DFT results

We ran HSEsol on InCd2CuSe4 in No. 121 and found that its volume is 25.9 Å³ per atom.
When BeCs2SiS4 in No. 44 is calculated with DFT-PBE, the calculated least direct gap is 3.21 eV.
We ran r2SCANh on Lu2O3 in No. 167 and found that its volume is 13.6 Å³ per atom. Experiment gives Lu2O3 (I213) a volume of 14.02 Å³/atom (diffraction).
When CdMnI4 in C2/m is calculated with r2SCAN+rVV10, the density is 5.38 g/cm³, the energy above competing phases is 4 meV/atom and the cohesive energy is 2.52 eV/atom.
We ran r2SCAN+rVV10 on Ag3Tl2KS3 in No. 11 and found that its energy of formation is -0.42 eV per atom.
When CuTiHf in No. 63 is calculated with DFT-PBE, the volume is 17.1 Å³ per atom.
When Nb2CdO6 in No. 12 is calculated with r2SCAN+rVV10, the energy of formation is -2.62 eV per atom.
We ran r2SCAN+rVV10 on ZnTe in No. 181 and found that its energy of formation is -0.39 eV per atom. Measurements on ZnTe (F-43m) find a formation enthalpy of -119 kJ/mol (at 298 K).
We ran PBEsol with Hubbard-I f levels on MoY3Sm3Te2 in No. 189 and found that its calculated gap in the Hubbard-I limit, where it is zero or a 4f level sets it is 0.0 eV.
We ran DFT-r2SCAN on Mg5BaSb4 in No. 119 and found that its electronic permittivity by r2SCAN is 9.31.
We ran DFT-PBE on Ag12Te5S2 in No. 164 and found that its energy of formation is 0.06 eV per atom.
We ran DFT-r2SCAN on PtSrF6 in No. 166 and found that its volume is 13.3 Å³ per atom.
When ordered SmMg2.5Cd0.5Ni in No. 38 is calculated with DFT-r2SCAN, the energy of formation is -0.19 eV per atom.
When NiRb2C2 in No. 164 is calculated with r2SCAN+rVV10, the shear modulus is 16 GPa and the Young's modulus is 42.1 GPa.
When Bi2Co2Cs in No. 139 is calculated with DFT-r2SCAN, the volume is 26.9 Å³ per atom.
We ran DFT-PBE on NiMgLa2O6 in No. 148 and found that its energy of formation is -2.51 eV per atom.
When Li3DyS3 in P63/mmc is calculated with a learned potential, on a structure that the potential relaxed and DFT didn't, the volume by a learned potential, on a structure that it relaxed and DFT didn't is 20.59 Å³ per atom, the formation energy by a learned potential, on a structure that it relaxed and DFT didn't is -1.702 eV per atom and the energy above rivals by a learned potential, on a structure that it relaxed and DFT didn't is 178 meV per atom.
We ran DFT-r2SCAN on RuTaB in No. 51 and found that its net moment is 0.00 μB per atom.
We ran DFT-r2SCAN on MgCu2-type SrAl2 in Fd-3m and found that its bulk modulus is 52 GPa.
When WNCl3 in P42nm is calculated with r2SCAN+U+rVV10, the calculated least direct gap is 2.30 eV.
We ran DFT-PBE on WBaO4 in No. 152 and found that its density is 5.50 g/cm³, its energy above competing phases is 83 meV/atom and its cohesive energy is 6.40 eV/atom. Measurements on WBaO4 (tetragonal, I41/a) find a density of 6.4 g/cm³.
We ran a study of an altermagnet's splitting in HSE06 (with r2SCAN's k-mesh correction) on Ru2RbO5F in No. 119 (remark: from a coarse k-mesh) and found that its mean altermagnetic splitting in HSE06 is 0.046 eV.
We ran DFT-r2SCAN on MgGd2Te4 in No. 74 and found that its energy of formation is -1.43 eV per atom.
When TiCl3 in No. 2 is calculated with r2SCAN+U+rVV10, the largest atomic moment is 0.82 μB, the magnetisation is 0.00 T and the lead of parallel spins over the best other order is -4 meV per magnetic atom.
When Cs2BeHBr3 in Pnma is calculated with HSE06+D3, the energy of formation is -1.39 eV per atom.
We ran r2SCAN+rVV10 on LuLaRb2O4 in No. 164 and found that its density is 6.40 g/cm³, its energy above competing phases is 51 meV/atom and its cohesive energy is 5.61 eV/atom.
When Cr4AgTl3O14 in No. 15 is calculated with r2SCAN+rVV10, the shear modulus is 15 GPa and the Young's modulus is 39 GPa.
We ran DFT (LDA) on Ra2BaPtPo2 in P-3m1 (compare: mixture) and found that its calculated band gap in LDA is 0.94 eV.
When Li2RbAsS4 in No. 121 is calculated with DFT-HSE06, the calculated band gap is 2.98 eV.
We ran DFT-r2SCAN on Co7Ti4Si4 in No. 215 and found that its density is 6.57 g/cm³, its energy above competing phases is 30 meV/atom, its cohesive energy is 5.37 eV/atom and its states at Fermi level is 0.34 per eV per atom.
We ran DFT-r2SCAN on MnKAsO4 in No. 148 and found that its volume is 15.8 Å³ per atom.
When InNaRb2Br6 in No. 225 is calculated with r2SCAN+rVV10, the density is 3.98 g/cm³, the energy above competing phases is 20 meV/atom and the cohesive energy is 3.01 eV/atom.